{"formula": "silver(I) selenide", "sg": "Pn3̄m, No. 224", "xc": "PBE0", "computed direct band gap [eV]": 3.019, "expt.": "Ag2Se (orthorhombic, P212121): band gap = 0.15 eV"}
{"formula": "Co3Pd3In2Bi2", "sg": "Pmm2", "xc": "DFT-PBE", "mean density of states in a window of roughly ±0.2 eV centred on E_F [states/eV per atom]": 0.728, "spin polarization near the Fermi level [%]": -24.10, "maximum spin magnetic moment on a single atom [Bohr magnetons]": 1.317}
{"formula": "Al₃In₃Au₂Co₂", "sg": "Pm, No. 6", "xc": "MACE-MPA-0 (machine-learned potential)", "remark": "without LO-TO splitting", "highest optical phonon frequency at Γ [cm⁻¹]": 300}
{"formula": "Mg3Sn", "sg": "Pm-3m", "xc": "DFT-PBE", "crystallographic density D_x [g/cm3]": 3.520, "⟨d_NN⟩ [Å]": 3.174, "lattice parameter a [Å]": 4.488, "average distance from the Mg site to its 12 nearest neighbors [Å]": 3.174, "expt.": "Mg3Sn (Pm-3m): a = 4.53 Å (nanostructure, aberration-corrected STEM)"}
{"formula": "Na₃SI", "sg": "R3m, No. 160", "xc": "DFT-PBE", "ΔE_f [eV/atom]": -1.16}
{"formula": "GaScN₂", "sg": "R3̄m, No. 166", "xc": "DFT (LDA)", "mean atomic volume [A^3/atom]": 10.1}
{"formula": "GeScInTe₄", "sg": "R3m, No. 160", "xc": "PW91", "mean density of states in a window of roughly ±0.2 eV centred on E_F [states/eV per atom]": 0.345}
{"formula": "InAlPAs", "sg": "P3m1", "case": "-1.6% biaxial strain in the (0001) plane", "xc": "HSE06@PBE", "computed direct band gap [eV]": 1.277}
{"formula": "CdSnS₂", "sg": "P4/mmm, No. 123", "case": "+3% strain along [100], no Poisson relaxation", "xc": "DFT (r2SCAN)", "⟨d_NN⟩ [Å]": 2.810, "smallest first-neighbour distance of tin [Å]": 2.810, "longest Sn bond length in the first coordination shell [Å]": 2.858}
{"formula": "Co₆MoNb", "sg": "P4/mmm, No. 123", "xc": "TPSS", "mean density of states in a window of roughly ±0.2 eV centred on E_F [states/eV per atom]": 0.666, "spin polarization near the Fermi level [%]": -1.48, "maximum spin magnetic moment on a single atom [Bohr magnetons]": 0.485}
{"formula": "carbon", "case": "freestanding sheet, isotropic in-plane strain of +0.8%", "xc": "DFT-PBEsol", "⟨d_NN⟩ [Å]": 1.433, "height difference Δz between the highest and lowest atoms [Å]": 0.000, "smallest first-neighbour distance of carbon [Å]": 1.433, "longest C bond length in the first coordination shell [Å]": 1.433}
{"formula": "SnGeO4", "sg": "Pmmm", "xc": "DFT-PBE", "directionally averaged hole effective mass (harmonic mean) [m_e]": 1.606}
{"formula": "Ni₂CoFe₂", "sg": "R3̄m, No. 166", "xc": "MACE-MPA-0 (machine-learned potential)", "mean atomic volume [A^3/atom]": 11.4}
{"formula": "InGaAsN", "sg": "R3m, No. 160", "xc": "PET-MAD-S 1.6 (machine-learned potential)", "lowest optical phonon frequency at Γ (imaginary shown as negative) [cm⁻¹]": 63.29}
{"formula": "NiRb₂Ge₂O₆", "sg": "C222₁, No. 20", "xc": "DFT (r2SCAN)", "maximum spin magnetic moment on a single atom [Bohr magnetons]": 1.650}
{"formula": "Ge₂NF", "sg": "Aem2, No. 39", "case": "4.5 GPa", "xc": "PBE0@PBE", "computed direct band gap [eV]": 1.964}
{"formula": "TiZrCa₂O₆", "sg": "R3m, No. 160", "xc": "revTPSS", "computed band gap [eV]": 3.01}
{"formula": "VTi₄CN₄", "sg": "R3m, No. 160", "xc": "PW91", "mean atomic volume [A^3/atom]": 9.5}
{"formula": "ZnCdSSe", "sg": "Pmm2, No. 25", "xc": "GW (G0W0@PBE)", "computed direct band gap [eV]": 1.814, "expt.": "Cd0.5Zn0.5S0.5Se0.5 (wurtzite, P63mc): band gap = 2.45 eV (film, 300 K, optical transmission)"}
{"formula": "Pt₄ZrY", "sg": "F4̄3m, No. 216", "case": "5 GPa", "xc": "DFT-PBEsol", "mean atomic volume [A^3/atom]": 17.3}
{"formula": "CSi5N8", "sg": "I-4", "xc": "HSE06@PBE", "computed band gap [eV]": 3.67}
{"formula": "AlTi₄N₃", "sg": "P6₃/mmc, No. 194", "case": "(0001)-plane biaxial strain: +1.6%", "xc": "CHGNet 0.3.0 (machine-learned potential)", "mean atomic volume [A^3/atom]": 11.6, "expt.": "unstrained AlTi4N3 (P63/mmc): volume = 11.33 Å³/atom (diffraction)"}
{"formula": "Ni₂MgSi", "sg": "P6₃/mmc, No. 194", "xc": "SevenNet-l3i5 (machine-learned potential)", "bulk modulus B_0 [GPa]": 112}
{"formula": "Bi2SSeTe", "case": "sheet", "xc": "LAK", "directionally averaged hole effective mass (harmonic mean) [m_e]": 0.293}